First-principles data

HfZrCN (space group #8), [100] axis strained uniaxially by +0.8% / vdW-DF-cx / density of states within about 0.4 eV of the Fermi energy 0.230 states/eV per atom
Sn2WMoS8 (space group #25), [100] axis strained uniaxially by -3% / PBE+D3(BJ) / density of states within about 0.4 eV of the Fermi energy 0.357 states/eV per atom / ΔE vs. the undeformed cell 8.024 meV atom⁻¹ / σ (uniaxial, tension positive) -3.798 GPa
Ti2Mo5CrN8 (space group #156), biaxial ε_∥ = +1%, (0001) plane / DFT (PBE) / density of states within about 0.4 eV of the Fermi energy 0.559 states/eV per atom / ΔE vs. the undeformed cell 3.615 meV atom⁻¹ / average of the two in-plane principal stresses (tension taken as positive) 5.897 GPa
Ge2SiC (space group #25), P = 2.5 GPa / GFN1-xTB (tight binding) / density of states within about 0.4 eV of the Fermi energy 0.226 states/eV per atom
Pt4GeSi (space group Pmn21) / AM05 / density of states within about 0.4 eV of the Fermi energy 0.208 states/eV per atom
NbCo6Ge3Si3 (space group #183) / DFT (PBE) / density of states within about 0.4 eV of the Fermi energy 0.658 states/eV per atom
Pt3In2 (space group #194) / revPBE (remark: doubtful) / density of states within about 0.4 eV of the Fermi energy 0.206 states/eV per atom
TiMo2ReS8 (space group #187), +1.5% shear, axes [11-20] and [1-100] / optB88-vdW (remark: doubtful) / density of states within about 0.4 eV of the Fermi energy 0.296 states/eV per atom
WNb3S8 (space group P-6m2), +1% biaxial strain in the (0001) plane / DFT-LDA (remark: doubtful) / density of states within about 0.4 eV of the Fermi energy 0.524 states/eV per atom
ordered NiGe0.25Si0.75 (space group #4) / SCAN / density of states within about 0.4 eV of the Fermi energy 0.264 states/eV per atom
Hf2VN3 (space group #164), biaxial ε_∥ = +1.2%, (11-20) plane / LAK / density of states within about 0.4 eV of the Fermi energy 0.422 states/eV per atom
AuSn2 (space group #61) / DFT-LDA / density of states within about 0.4 eV of the Fermi energy 0.396 states/eV per atom
Co4NiSi10 (space group #71) / rSCAN / density of states within about 0.4 eV of the Fermi energy 0.272 states/eV per atom
MgMnCo2Ag2 (space group P21/m), -2.25% uniaxial strain along [001] / DFT (PBE) / density of states within about 0.4 eV of the Fermi energy 0.915 states/eV per atom / spin polarization ratio near the Fermi energy -25.15 % / largest atomic spin magnetic moment 2.908 Bohr magnetons
NiVTe4 (space group #11), [010] axis strained uniaxially by +1.2% / DFT (PBE) / density of states within about 0.4 eV of the Fermi energy 0.573 states/eV per atom
ScFe6Ge6 (space group P6/mmm) / DFT (PBE) / density of states within about 0.4 eV of the Fermi energy 0.792 states/eV per atom / spin polarization ratio near the Fermi energy -21.64 % / largest atomic spin magnetic moment 1.893 Bohr magnetons [observed: ordered moment 1.52 μB (for Fe, 2 K, powder neutron diffraction)]